DFT results

crystal	symmetry	method	result	measured
rucklidgeite (PbBi2Te4)	R-3m	HSE06	theoretical electronic band gap 0.79 eV	band gap = 0.23 eV (an indirect gap, at 17 K, by angle-resolved photoemission, on a single crystal)
Sn3V2Zr3B	P63/mcm, #193	r2SCAN	volume 18.5 Å3/atom	-
AlNaCs2Cl6	Fm-3m, #225	LDA	TDDFT absorption depth at 30.4 nm 123.8 nm; TDDFT absorption depth at 58.4 nm 10.7 nm; reflectivity at 30.4 nm (TDDFT) 0.35 %; reflectivity at 58.4 nm (TDDFT) 12.4 %; α⁻¹(30.4 nm)/α⁻¹(58.4 nm) 11.6	-
Ga3ZnAs4	P-43m, #215	PBEsol, quasi-harmonic to first order	mean linear thermal expansivity at 300 K calculated with the PBEsol functional 6.9 10⁻⁶/K; average linear thermal expansion coefficient from 300 to 1000 K calculated with PBEsol 7.6 10⁻⁶/K; thermodynamic Gruneisen parameter γ_th from PBEsol at T = 300 K 0.78; α_V B_T (300 K, PBEsol) 1.37 MPa/K	-
rutile RuO2	-	PBEsol	line resistivity at 8 nm linewidth and 300 K (square cross-section) 56.8 μΩ cm	-
MgHfZr	P-3m1	r2SCAN	E_form 0.03 eV/atom	-
SnLiRbO2	C2/m, #12	optB86b-vdW	density ρ 4.33 g/cm3; energy above the convex hull of competing phases 35 meV atom⁻¹	-
InPtLa	P-62m, #189	isotropic Eliashberg theory in PBEsol	isotropic Migdal–Eliashberg critical temperature 0.5 K	-
In2Mg2SeS4	P-3m1, #164	optB86b-vdW	theoretical electronic band gap 0.43 eV	-
RbB2F7	P-1	r²SCAN+rVV10	volume 13.2 Å3/atom	-
SnF2	P4/nmm, #129	r²SCAN with independent particles and HSE06's gap	independent-particle electronic dielectric constant 3.06; Abbe value 16.9; polarization anisotropy of the absorption onset 0.33 eV; photovoltaic efficiency limit for an absorber thickness of 500 nm 0.0 %; absorption coefficient at 589 nm 0.00 per μm	-
Li2In3	P4/mbm	r2SCAN	E_form -0.19 eV/atom	-